Formula & Space group & Method & Remark & Calculated energy band gap [eV] & experiment \\
\hline
monoclinic Ba₃Ag₂S₄ & C2/m, monoclinic & HSE06 hybrid DFT & - & 2.7 & - \\
scheelite-type HfGeO₄ & - & an optimally tuned hybrid with spin-orbit coupling & - & 7.0 & - \\
Nd2Ta2O7Cl2 & C2/m & HSE06 hybrid DFT & 4f levels left out & 4.7 & - \\
monoclinic La₂W₃O₁₂ & C2/c, monoclinic & HSE06 hybrid DFT & - & 5.4 & - \\
orthorhombic BaErAuSe₃ & Cmcm, orthorhombic & HSE06 hybrid DFT & 4f levels left out & 1.9 & - \\
orthorhombic Nd₄O₄Se₃ & Amm2, orthorhombic & HSE06 hybrid DFT & 4f levels left out & 2.2 & band gap = 1.87 eV (diffuse reflectance) \\
Hf3ZrN2 & C2/m & HSE06 hybrid DFT & - & 0.0 & - \\
NiCr2O4 & Imma & r²SCAN+U & - & 2.3 & NiCr2O4 (spinel, Fd-3m): optical gap = 1.8 eV (ceramic, 298 K, UV-Vis absorption) \\
triclinic CoPd₁₅Se₃₂ & P-1, triclinic & HSE06 hybrid DFT & - & 0.6 & - \\
cubic PtGeTe & P2₁3, cubic & r²SCAN+rVV10 & - & 0.4 & - \\
hexagonal NdNi₄Ga₆ & P-6m2, hexagonal & r2SCAN meta-GGA & 4f levels left out & 0.0 & - \\
alpha-Zn₃V₂O₈ & - & HSE06 hybrid DFT & - & 4.3 & band gap = 2.96 eV (powder, UV-vis absorption edge with integrating sphere) \\